DFT results

We ran PBEsol on Ru₂NbTi (P4/mmm) (+1.2% shear deformation between [100] and [001]) (remark: without LO-TO splitting) and found that its highest-frequency Γ mode without LO–TO splitting is 258 1/cm.

We ran PBEsol on Mg₂Ag₂Sr₃P₄ (P3̄m1) ((101̄0) biaxial strain, ε = +2%) (remark: without LO-TO splitting) and found that its highest-frequency Γ mode without LO–TO splitting is 322 1/cm.

When GaSCl (P2₁/m) is calculated with PET-OMat-S+D3(BJ) (machine-learned potential) (remark: without LO-TO splitting), the highest-frequency Γ mode without LO–TO splitting is 426 1/cm.

When Zn₈Se₃Te₅ (P3m1) is calculated with Stillinger-Weber (force field) (remark: without LO-TO splitting), the highest-frequency Γ mode without LO–TO splitting is 311 1/cm.

When Sc2RuPt (P4/mmm) is calculated with r2SCAN (remark: without LO-TO splitting), the highest-frequency Γ mode without LO–TO splitting is 334 1/cm.

Experimentally, BaSi2 (orthorhombic, Pnma) has a highest zone-centre phonon of 486 cm⁻¹ (film, Raman microscopy). We ran HSE06 on SrSi2-type BaSi₂ (under uniaxial strain of +1% in the [001] direction) (remark: without LO-TO splitting) and found that its highest-frequency Γ mode without LO–TO splitting is 365 1/cm.

We ran SevenNet-l3i5+D3(BJ) (machine-learned potential) on 1T-Gd₂CCl₂ (P3̄m1) (remark: without LO-TO splitting) and found that its highest-frequency Γ mode without LO–TO splitting is 431 1/cm.

We ran HSE06 on MoCo (Pmma) (remark: without LO-TO splitting) and found that its highest-frequency Γ mode without LO–TO splitting is 264 1/cm.

When ZrNBr (Pmmn) is calculated with rev-vdW-DF2 (remark: without LO-TO splitting), the highest-frequency Γ mode without LO–TO splitting is 639 1/cm.

When Ba₂CN₂I₂ (C2/m) is calculated with vdW-DF-C09 (remark: without LO-TO splitting), the highest-frequency Γ mode without LO–TO splitting is 1959 1/cm.

In experiments on TiO2 (C2/m), the highest zone-centre phonon is 857 cm⁻¹ (nanostructure, Raman spectroscopy). We ran r2SCAN on TiO₂(B) (C2/m) (uniaxially strained by +1% along [010], zero transverse strain) (remark: without LO-TO splitting) and found that its highest-frequency Γ mode without LO–TO splitting is 841 1/cm.

When HfTeH2 (R3m) is calculated with PBEsol+D3(BJ)+SOC (remark: without LO-TO splitting), the highest-frequency Γ mode without LO–TO splitting is 1339 1/cm.

When Ga₂InP₃ (I4̄m2) (pressurized to 4 GPa) is calculated with GAM (remark: without LO-TO splitting), the highest-frequency Γ mode without LO–TO splitting is 376 1/cm.

When Cu₃NiZr₄ (P4/mmm) is calculated with PET-OMat-S (machine-learned potential) (remark: without LO-TO splitting), the highest-frequency Γ mode without LO–TO splitting is 189 1/cm.

When LiHfRhSn (F-43m) is calculated with PET-OMAD-S (machine-learned potential) (remark: without LO-TO splitting), the highest-frequency Γ mode without LO–TO splitting is 383 1/cm.

We ran optPBE-vdW on PdV (Pmma) (uniaxially strained by +1.5% along [100], zero transverse strain) (remark: without LO-TO splitting) and found that its highest-frequency Γ mode without LO–TO splitting is 220 1/cm.